r2SCAN predicts that PdNiGeSi (space group Pmn21) has a mass per unit volume of 7.830 g/cm^3, a mean NN distance of 2.367 Å, a cell length a of 3.450 Å, a unit-cell edge length b of 5.475 Å, a cell length c of 5.969 Å and an average distance from the Pd site to its 10 nearest neighbors of 2.626 Å.
r2SCAN gives BaZrN2 (space group P4/nmm) a mass per unit volume of 5.829 g/cm^3, a mean NN distance of 2.237 Å, a cell length a of 4.171 Å, a cell length c of 8.404 Å and an average distance from the Zr site to its 5 nearest neighbors of 2.168 Å. In experiments on BaZrN2 (P4/nmm), a = 4.161, c = 8.392 Å (powder, diffraction).
r2SCAN predicts that SrCu3Zn2 (space group P6/mmm) has a mass per unit volume of 6.801 g/cm^3, a mean NN distance of 2.626 Å, a cell length a of 5.366 Å, a cell length c of 4.005 Å and an average distance from the Cu site to its 8 nearest neighbors of 2.607 Å.
r2SCAN predicts that InGa5P6 (space group R3) has a mass per unit volume of 4.258 g/cm^3, a mean NN distance of 2.374 Å, a cell length a of 6.748 Å, a cell length c of 19.26 Å and an average distance from the P site to its 4 nearest neighbors of 2.395 Å.
r2SCAN predicts that ZrAlSe (space group P4/nmm) has a mass per unit volume of 5.490 g/cm^3, a mean NN distance of 2.721 Å, a cell length a of 3.705 Å, a cell length c of 8.690 Å and an average distance from the Al site to its 4 nearest neighbors of 2.620 Å.
PBEsol gives TaV2N3 (space group R32) a mass per unit volume of 9.762 g/cm^3, a mean NN distance of 2.088 Å, a cell length a of 4.849 Å, a cell length c of 8.140 Å and an average distance from the V site to its 6 nearest neighbors of 2.106 Å.
HSE06 predicts that CsPdCl3 (space group C2/m) has a mass per unit volume of 3.206 g/cm^3, a mean NN distance of 2.544 Å, a cell length a of 7.895 Å, a unit-cell edge length b of 10.16 Å, a cell length c of 9.057 Å and a β (conventional cell) of 99.71 degrees.
r2SCAN predicts that W8Al3C (space group P422) has a mass per unit volume of 15.05 g/cm^3, a mean NN distance of 2.439 Å, a cell length a of 5.945 Å, a cell length c of 4.880 Å, a mean nearest-neighbour (NN) distance of aluminum for a coordination number of 10 of 2.558 Å and a mean nearest-neighbour (NN) distance of carbon for a coordination number of 10 of 2.439 Å.
r2SCAN gives Mg2AuN (space group R3m) a mass per unit volume of 7.542 g/cm^3, a mean NN distance of 2.299 Å, a cell length a of 3.181 Å, a cell length c of 19.57 Å and an average distance from the Mg site to its 3 nearest neighbors of 2.108 Å.
PBEsol predicts that Cu2HfSe3 (space group P21/m) has a mass per unit volume of 7.406 g/cm^3, a mean NN distance of 2.411 Å, a cell length a of 6.256 Å, a unit-cell edge length b of 3.764 Å, a cell length c of 10.34 Å and a β (conventional cell) of 92.02 degrees.
r²SCAN+D3(BJ) gives AuAlS2 (space group P42/m) a mass per unit volume of 4.816 g/cm^3, a mean NN distance of 2.293 Å, a cell length a of 5.746 Å, a cell length c of 6.017 Å and a min. NN distance for Au of 2.311 Å.
r2SCAN predicts that LaAuO3 (space group R-3c) has a mass per unit volume of 9.174 g/cm^3, a mean NN distance of 2.194 Å, a cell length a of 5.984 Å, a cell length c of 13.44 Å and an average distance from the Au site to its 6 nearest neighbors of 2.148 Å.
r2SCAN gives CoMnCr4Se8 (space group F-43m) (remark: not the ground state) a mass per unit volume of 5.347 g/cm^3, a mean NN distance of 2.484 Å, a cell length a of 10.58 Å and an average distance from the Co site to its 4 nearest neighbors of 2.437 Å.
r2SCAN gives ordered Ga0.75Al0.25N (space group P-43m) (+1.6% uniaxial strain along [001]) a mass per unit volume of 5.401 g/cm^3, a mean NN distance of 1.917 Å, a shortest N–neighbor distance in the first coordination shell of 1.895 Å, a longest N bond length in the first coordination shell of 1.955 Å and a ⟨ε⊥⟩ of -0.557 %.
r2SCAN gives TaRhCo4 (space group F-43m) a mass per unit volume of 11.68 g/cm^3, a mean NN distance of 2.490 Å, a cell length a of 6.660 Å and an average distance from the Ta site to its 16 nearest neighbors of 2.792 Å.
r2SCAN predicts that ordered Ba2PCl0.5Br0.5 (space group P2/m) has a mass per unit volume of 4.113 g/cm^3, a mean NN distance of 3.251 Å, a cell length a of 8.112 Å, a unit-cell edge length b of 4.683 Å, a cell length c of 8.183 Å and a β (conventional cell) of 109.3 degrees.